| Compound | Space group | Method | v$_t$ (polycrystal) [km/s] | Debye temperature from elastic constants [K] | experimental value |
|---|---|---|---|---|---|
| SnSi4C5 | P3m1 | GFN1-xTB (tight binding) | 5.418 | 789.7 | - |
| β-strontium disilicide | - | PBE | 3.286 | 381.2 | SrSi2 (P4332): Debye temperature 380 K (polycrystal, from elastic constants, quoted from Hashimoto et al.) |
| silicon-III | - | PET-OMAD-S (machine-learned potential) | 3.866 | 490.9 | Debye temperature 517 K (polycrystal, calorimetric, low-temperature heat capacity); Si (Fd-3m): transverse speed of sound 5.5 km/s |
| CSi9 | I-4 | GFN1-xTB (tight binding) | 4.890 | 604.8 | - |